Q: What does rev-vdW-DF2 give for N in C2/c (-1% uniaxial strain along [001]) (remark: doubtful)?
A: The b-axis length is 4.111 Å.

Q: What does r2SCAN+D4 give for Ga3AlPAs3 in Pmm2 (+1.5% biaxial strain in the (001) plane)?
A: The lowest Γ-point phonon frequency excluding acoustic modes (imaginary reported as negative) is 78.74 cm^-1, the average high-frequency dielectric constant is 10.16 and the long-wavelength index of refraction (isotropic average) is 3.188.

Task: estimate the PBEsol result for γ-CsPbI3.
Answer: lowest Γ-point phonon frequency excluding acoustic modes (imaginary reported as negative) 16.72 cm^-1

Q: What does HSE06 give for cubic Cs3TeO4Cl in P-43m, cubic?
A: The unit cell dimension a is 6.524 Å, the density ρ is 3.742 g cm⁻³ and the nearest-neighbor distance averaged over all atoms is 2.462 Å.

Task: estimate the GFN1-xTB (tight binding) result for orthorhombic B3NP2 in Imm2, orthorhombic (remark: without LO-TO splitting).
Answer: highest Γ-point phonon frequency 914 cm^-1

Task: estimate the HSE06 result for Cs2TiCl4Br2 in C2/m.
Answer: calculated bandgap 3.13 eV

Task: estimate the AM05 result for trigonal ZrSiC2 in P3m1, trigonal.
Answer: formation energy 0.02 eV per atom

Task: estimate the PBEsol+DMFT result for cubic TaRhCoCu in F-43m, cubic.
Answer: largest long-lived d-shell local moment in the paramagnetic state 0.121 μB, maximum instantaneous local moment of a d shell 1.444 μB and quasiparticle mass enhancement 1.218

Task: estimate the r2SCAN result for TiMoSe4 in P-6m2.
Answer: density of states within about 0.2 eV of the Fermi energy 0.237 states/eV per atom

Task: estimate the SevenNet-l3i5 (machine-learned potential) result for cubic ZrRu3B in Pm-3m, cubic.
Answer: V/N 14.0 A^3/atom

Q: What does SevenNet-l3i5 (machine-learned potential) give for orthorhombic PtAlO4 in Cmmm, orthorhombic?
A: The lowest Γ-point phonon frequency excluding acoustic modes (imaginary reported as negative) is 118.4 cm^-1.

Task: estimate the optB88-vdW result for monoclinic Rb2AuAgTe2 in C2/m, monoclinic.
Answer: calculated direct band gap 1.628 eV

Task: estimate the LDA result for CsCuSe in Cmcm (-2.4% uniaxial strain along [100]).
Answer: lowest Γ-point phonon frequency excluding acoustic modes (imaginary reported as negative) 22.52 cm^-1

Task: estimate the PBEsol result for Ruddlesden–Popper Sr4Ti3O10 (remark: without LO-TO splitting).
Answer: highest Γ-point phonon frequency 730 cm^-1

Task: estimate the HSE06 result for tetragonal ZrTi2CdIn2 in I4/mmm, tetragonal.
Answer: formation energy -0.18 eV per atom

Q: What does MACE-MPA-0 (machine-learned potential) give for monoclinic Cd2SbAsS4Br2 in Cm, monoclinic?
A: The V/N is 26.1 A^3/atom.

Q: What does PBEsol give for monoclinic KRbTl2O2 in Cm, monoclinic (-2.4% biaxial strain in the (010) plane)?
A: The strain energy is 4.348 meV/atom and the average in-plane stress (tensile positive) is -1.245 GPa.

Task: estimate the mBEEF result for tetragonal SrCaGaSbO6 in I-4, tetragonal.
Answer: effective mass of electrons 0.32 mₑ

Q: What does HSE06 give for tetragonal Zr2Sn in I4/mcm, tetragonal?
A: The C33 is 229.3 GPa, the C44 is 90.31 GPa, the isotropic Poisson ratio (VRH) is 0.234, the speed of sound (longitudinal, polycrystalline) is 5.365 km/s, the polycrystalline transverse sound velocity is 3.163 km/s and the Debye temperature derived from elastic moduli is 368.6 K.

Task: estimate the r2SCAN0 result for monoclinic SrIn2O4 in P2_1/m, monoclinic.
Answer: calculated direct band gap 4.767 eV
As measured, SrIn2O4 (tunnel structure, Pnma) has a band gap of 3.6 eV.

Task: estimate the HSE06 result for zinc-blende SiGe (+3.6% uniaxial strain along [001]) (remark: without LO-TO splitting).
Answer: highest Γ-point phonon frequency 416 cm^-1
Measurements on Si0.5Ge0.5 (diamond-type random alloy, Fd-3m) find a highest zone-centre phonon of 490 cm⁻¹ (film, 300 K, Raman scattering).

Q: What does rVV10 give for AuAsSe in Cm (on the lattice of AuAsTe)?
A: The density of states within about 0.2 eV of the Fermi energy is 0.287 states/eV per atom.

Q: What does MS2 give for Ti3Si in I4/mmm (remark: doubtful: it includes the strain energy of another functional's geometry)?
A: The formation energy is -0.38 eV per atom.

Task: estimate the HSE06 result for trigonal La2AgIn3 in P3m1, trigonal (at 6 GPa).
Answer: calculated bandgap 0.00 eV